At the PBEsol level, TlScF6 (No. 148) (+3.6% [0001] uniaxial strain, lateral dimensions fixed) shows a total (electronic + ionic) dielectric constant of 8.2.
According to HSE06, LiZrNO (No. 59) has a calculated E_gap of 2.93 eV.
According to LDA, InSe (No. 58) (remark: doubtful: it relaxed to a cell whose proportions differ from the given one's by over 8%) has a calculated E_gap of 0.21 eV. As measured, InSe (layered bulk crystal, polytype not specified, R3m) has a band gap of 1.35 eV (optical transmission).
At the PET-OMAD-S (machine-learned potential) level, CsLiZnS2 (I-4m2) shows a directionally averaged lattice thermal conductivity κL at 300 K of 2.312 W/m·K, an in-plane (⊥ c) lattice thermal conductivity at 300 K of 2.635 W/m·K, a lattice thermal conductivity κL along c at 300 K of 1.667 W/m·K and a mean phonon thermal conductivity κph at 300 K, excluding phonon-isotope scattering of 2.348 W/m·K.
According to PBEsol, KHfF5 (No. 71) has a θD from the mean sound velocity of 227.5 K.
At the optPBE-vdW level, GaTe (No. 42) shows a calculated E_gap of 0.28 eV. When GaTe (layered, C2/m) is measured, the band gap is 1.8 eV (0 K).
At the PBEsol level, Ca4Fe (Pm-3m) shows a calculated E_gap of 0.00 eV.
At the r2SCAN level, V2MoAl (No. 40) shows a density of states within about 0.2 eV of the Fermi energy of 1.162 states/eV per atom.
At the HSE06 level, Na2Ga2SeTe3 (No. 5) shows a calculated smallest direct gap of 2.410 eV.
According to HSE06, CaO (No. 136) has a calculated E_gap of 4.47 eV. When CaO (rocksalt, Fm-3m) is measured, the band gap is 6.9 eV.
At the GW (G0W0@r2SCAN) level, NaPH2 (No. 44) shows a calculated smallest direct gap of 4.048 eV.
According to MACE-MPA-0 (machine-learned potential), Tl2PdCl3Br (Amm2) (+0.8% uniaxial strain along [001]) has an E_strained − E_unstrained of 0.081 meV/atom and a uniaxial stress σ (positive in tension) of 0.103 GPa.
According to LDA, InNiSb (No. 216) (remark: without LO-TO splitting) has a highest phonon wavenumber at q = 0 (without LO–TO splitting) of 163 cm⁻¹.
At the HSE06 level, WRh2Ni (I4/mmm) shows a density of states within about 0.2 eV of the Fermi energy of 0.537 states/eV per atom and an average band velocity magnitude at EF of 4.968 10⁵ m/s.
According to PET-OMAD-S (machine-learned potential), Zr4V4Al3Ga (No. 38) has an enthalpy of formation of -0.25 eV per atom.
At the PBEsol level, EuPtAgGe2 (No. 119) (remark: not the ground state) shows a volume of 19.3 Å³ per atom.